First-principles data

| crystal | symmetry | case | experimental value | method | remark | top zone-centre optical mode [cm^-1] |
|---|---|---|---|---|---|---|
| NiCoRuW | Pmmm | +3% (001) biaxial strain | - | DFT (r2SCAN) | without LO-TO splitting | 257 |
| Ni2RuW | P4/mmm | - | - | DFT (PBEsol) | without LO-TO splitting | 258 |
| InCsI2 | C2/c | - | - | DFT (PBEsol) | without LO-TO splitting | 81 |
| Mn2P | I4/mcm | [001]–[110] shear strain: +3.6% | - | hybrid DFT (HSE06) | without LO-TO splitting | 522 |
| Ag2CaPbBr6 | R3 | on the lattice of Na2CaPbBr6 | - | hybrid DFT (HSE06) | without LO-TO splitting | 164 |
| KPH2 | Imm2 | - | - | PET-MAD-S 1.6 (machine-learned potential) | without LO-TO splitting | 2330 |
| SnTe2 | P63/mmc | - | - | vdW-DF3-opt2 | without LO-TO splitting | 129 |
| isoferroplatinum (Pt3Fe) | - | +1.5% axial strain in the [110] direction | - | hybrid DFT (HSE06) | not the ground state; without LO-TO splitting | 190 |
| PdIrV | P63/mmc | at the lattice parameters of VIrCo | - | DFT (PBEsol) | without LO-TO splitting | 369 |
| AlKRbF5 | Pmmm | - | - | vdW-DF3-opt2 | without LO-TO splitting | 610 |
| AuMo4C2As | P-6m2 | - | - | PET-OMat-S (machine-learned potential) | without LO-TO splitting | 616 |
| Ti5MoCo4 | P4/mmm | +1.5% biaxial strain in the (110) plane, other dimensions held | - | DFT (r2SCAN) | without LO-TO splitting | 322 |
| NaH2N | P-421m | - | NaH2N (Fddd): highest zone-centre phonon = 3258 cm⁻¹ (powder, 295 K, Raman spectroscopy) | HSE06+D3 | without LO-TO splitting | 3443 |
| ordered Si0.5Ge0.125Sn0.375 | P2 | +1.2% axial strain in the [001] direction | - | GFN1-xTB (tight binding) | without LO-TO splitting | 450 |
| kesterite ZnAg2SiS4 | - | -0.8% axial strain in the [110] direction | - | PET-OMat-S (machine-learned potential) | without LO-TO splitting | 471 |
| Ag2GeS3 | Cc | -0.5% (010) biaxial strain | - | PET-OMAD-S (machine-learned potential) | without LO-TO splitting | 402 |